When MgBe$_2$ZnS$_4$ (#111) is calculated with r²SCAN+D3(BJ)-ATM, the hole conductivity effective mass (directional harmonic mean) is 0.541 m₀ and the frequency of the highest optical mode at Γ in the computed cell is 563.8 cm-1.
We ran HSE on Al$_3$InPAsSb$_2$ (#8) and found that its theoretical bandgap energy is 0.62 eV.
When Ba$_2$SrPbTe$_2$S$_2$ (#10) is calculated with vdW-DF-cx (remark: doubtful: the cell and its end members may not have kept one structure), the Ba$_2$SrPbTe$_4$–Ba$_2$SrPbS$_4$ mixing energy (P2/m endmembers as reference) is 81.57 meV atom⁻¹.
We ran HSE on Cu$_3$O (#182) and found that its lowest ω$_{opt}$(Γ) (< 0 if imaginary) is 77.59 cm-1.
When Ti$_4$Ni$_4$In$_2$SbP (#82) is calculated with HSE, the V/N is 16.1 Å3/atom.
We ran HSE on TaNi2Si2 (I4/mmm) and found that its theoretical bandgap energy is 0.00 eV.
We ran r²SCAN on FrIn$_2$Cl$_3$ (#139) and found that its a is 4.778 Å, its c is 19.90 Å, its theoretical density is 4.087 g/cm^3, its average nearest-neighbor distance ⟨d$_{NN}$⟩ is 3.039 Å and its average distance between In and its 6 nearest neighbours is 3.307 Å.
We ran HSE06+D3(BJ) on HfZrPtSe$_6$ (#156) (remark: doubtful: the gap is so narrow that the bands may be crossed or inverted) and found that its theoretical minimum direct band gap is 1.131 eV.
When Ac$_2$SeSBr$_2$ (#115) (biaxially strained by +1.5% in the (001) plane) is calculated with GGA-PBEsol, the static k value is 13.9.
Measurements on InP0.4As0.6 (alloy, F-43m) find a band gap of 0.79 eV (film, 77 K, photoluminescence). When ordered InP$_{0.4}$As$_{0.6}$ (#5) is calculated with r²SCAN+D3(BJ)-ATM, the theoretical minimum direct band gap is 0.448 eV.
When W2CoRu5 (I4/mmm) is calculated with GGA-PBEsol, the density of states N(E) averaged over approximately E$_F$ ± 0.4 eV is 0.869 states/eV per atom, the VRH shear modulus G is 169.5 GPa, the Hill-averaged Young's modulus is 434.7 GPa, the elastic stiffness c11 is 605.9 GPa, the elastic stiffness c12 is 120.0 GPa and the elastic stiffness c13 is 269.3 GPa.
When SrPbSn$_2$O$_6$ (#146) is calculated with optB88-vdW, the CBM effective mass is 0.67 m₀.
When TaRh$_3$ (#194) is calculated with LAK (remark: doubtful: it includes the strain energy of another functional's geometry), the enthalpy of formation is -0.54 eV per atom.
When Li2TlAsI6 (R-3) is calculated with evGW0@r²SCAN, the theoretical bandgap energy is 3.22 eV.
When Mn6N (P-31m) (-0.8% biaxial strain in the (0001) plane) is calculated with HSE (remark: without LO-TO splitting), the highest optical phonon frequency at Γ is 669 cm-1.
We ran GGA-PBEsol on Cu3Ti-type Cu$_3$Sn (biaxially strained by -3.6% in the (010) plane) and found that its density of states N(E) averaged over approximately E$_F$ ± 0.2 eV is 0.242 states/eV per atom and its mean in-plane stress (negative in compression) is -6.390 GPa.